| Crystal | Symmetry | expt. | Functional | Result |
|---|---|---|---|---|
| tetragonal silver(I) iodide | - | AgI (wurtzite, P63mc): band gap 2.8 eV (300 K) | HSE06 | calculated least direct gap 2.38 eV |
| BaGaF5 | P212121 | volume 14.02 Å³/atom (diffraction) | r2SCAN | volume 14 Å³/atom |
| Cu₉Rb₂S₆ | No. 164 | - | r2SCAN | density 3.67 g/cm³; energy above competing phases 73 meV/atom; cohesive energy 3.63 eV/atom; states at Fermi level 0.33 per eV per atom |
| GdPt | Pnma | - | r2SCAN | density 12.94 g/cm³; cohesive energy 6.13 eV/atom; states at Fermi level 0.53 per eV per atom |